DFT results

| compound | symmetry | method | result | measured |
|---|---|---|---|---|
| Ta<sub>6</sub>W<sub>5</sub>Mo | Immm, orthorhombic | r²SCAN | cell parameter a 4.565 Å; b-axis lattice constant 6.452 Å; unit-cell parameter c 13.65 Å; crystallographic density D<sub>x</sub> 17.35 g cm⁻³; mean nearest-neighbor separation 2.787 Å | - |
| SiSe<sub>2</sub> | C222<sub>1</sub>, orthorhombic | rev-vdW-DF2 | average volume per atom 28.5 Å^3/atom | SiSe2 (Ibam): volume 28.25 Å³/atom (diffraction) |